* Ca2SnSe4 [Pbam]: r²SCAN mean atomic volume 26 Å³ per atom
* Ni4 Rh1 W1 [F-43m, #216]: SevenNet-0 (machine-learned potential) ΔE<sub>f</sub> -0.1 eV atom⁻¹
* ordered Ge<sub>0.25</sub>Si<sub>0.75</sub> [Pmmn, #59]: GFN1-xTB (tight binding) (remark: without LO-TO splitting) highest-frequency Γ mode without LO–TO splitting 435 cm-1; vs experiment: Ge0.25Si0.75 (diamond-type random alloy, Fd-3m): highest zone-centre phonon = 502 cm⁻¹ (film, 300 K, Raman scattering)
* Mo3S3Se2Te [P3m1], +1.6% uniaxial strain along [1-100]: r²SCAN+D3(BJ) lattice parameter a 3.310 Å, cell parameter along the c axis 19.15 Å, calculated density 6.178 g/cc, mean NN distance 2.482 Å, shortest center-to-vertex distance in the S coordination polyhedron 2.406 Å, d<sub>max</sub> from S to its first coordination shell 2.442 Å
* Li2 Na1 Sb1 [R3m, #160]: r²SCAN calculated density 2.633 g/cc, mean NN distance 2.788 Å, lattice parameter a 4.726 Å, cell parameter along the c axis 15.52 Å, ⟨d⟩ from the Sb site to its 10 NNs 3.009 Å
* Ge1 Li2 Mg1 S2 Se2 [C2, #5]: GAM (remark: doubtful: it includes the strain energy of another functional's geometry) ΔE<sub>f</sub> -0.8 eV atom⁻¹
* magnesium telluride (MgTe) [R3m, #160], under 1.5 GPa pressure: GGA-PBEsol calculated band gap E<sub>g</sub> 2.5 eV; vs experiment: MgTe (phase not stated) at ambient pressure: band gap = 3.49 eV
* C2 N2 Ni1 S1 Se1 [Cm, #8], +1.5% [010] uniaxial strain: r²SCAN+rVV10 net spin moment 0.3 μ_B/atom
* Al1 Cu2 La1 [R-3m, #166]: vdW-DF2 ΔE<sub>f</sub> -0.4 eV atom⁻¹
* zinc-blende MgSe [F-43m]: SCAN mean atomic volume 26 Å³ per atom
* Cd1 Li1 Sb1 [P6<sub>3</sub>mc, #186]: PBEsol on HSE06 bands+SOC spherically averaged electron mobility μ<sub>n</sub> (300 K) 3559 cm2/V·s, μ<sub>e</sub>,ab (300 K) 2928 cm2/V·s, c-axis electron mobility at 300 K 4823 cm2/V·s, one-third of the trace of the hole mobility tensor at 300 K 517.0 cm2/V·s, μ<sub>h</sub>,ab (300 K) 241.3 cm2/V·s, c-axis hole mobility at 300 K 1068 cm2/V·s
* indium niobate (InNbO<sub>4</sub>) [Pnc2, #30], ε<sub>biax</sub> = -2.4% in the (001) plane: GGA-PBEsol wavenumber of the lowest-lying optical phonon at the Brillouin zone centre (negative if imaginary) 124.5 cm-1, mean clamped-ion dielectric constant 5.264, long-wavelength index of refraction (isotropic average) 2.294
* Ag1 Al1 In1 Mg1 [Cm, #8]: r²SCAN electron-phonon coupling constant λ 0.312, electron mean free path (EMFP) at 300 K 17.62 nm
* Al6 B1 P7 [R3m, #160]: GFN1-xTB (tight binding) mean atomic volume 20 Å³ per atom
* S1 Sb3 Sc4 [Cmmm, #65]: r²SCAN+SOC N(E) within ~0.2 eV of E<sub>F</sub> 0.316 states/eV per atom
* As4 B3 Sb1 [P-4m2, #115]: r²SCAN N(E) within ~0.2 eV of E<sub>F</sub> 0.205 states/eV per atom
* Zr4MoAl3 [I4/mmm]: r²SCAN N(E) within ~0.2 eV of E<sub>F</sub> 0.540 states/eV per atom
* Al1 W1 [P4/mmm, #123], at the lattice parameters of TiAl: r²SCAN (remark: without LO-TO splitting) highest-frequency Γ mode without LO–TO splitting 333 cm-1
* hcp ruthenium, +1% [1-100] uniaxial strain: HSE06 mean atomic volume 13 Å³ per atom; vs experiment: unstrained Ru (P63/mmc): volume = 13.55 Å³/atom (diffraction)
* CsKAuAs [Ama2]: SCAN+rVV10 electron effective mass m* 0.71 mₑ
* Hf3Sn [Pm-3m]: rSCAN average v<sub>F</sub> 3.292 10⁵ m/s
* S4 Se2 Ti2 Zr1 [P3m1, #156], ε<sub>biax</sub> = -0.5% in the (0001) plane: rVV10 N(E) within ~0.2 eV of E<sub>F</sub> 0.218 states/eV per atom, E<sub>strain</sub> 0.456 meV/atom, average in-plane stress (tensile positive) -0.689 GPa
* Hf2 Ru3 Zr1 [P4/mmm, #123], at the lattice parameters of ZrTi<sub>2</sub>Ru<sub>3</sub>: OFR2 calculated band gap E<sub>g</sub> 0.0 eV
* Hg1 Mg1 Te3 Zn1 [Imm2, #44]: GGA-PBEsol mean atomic volume 32 Å³ per atom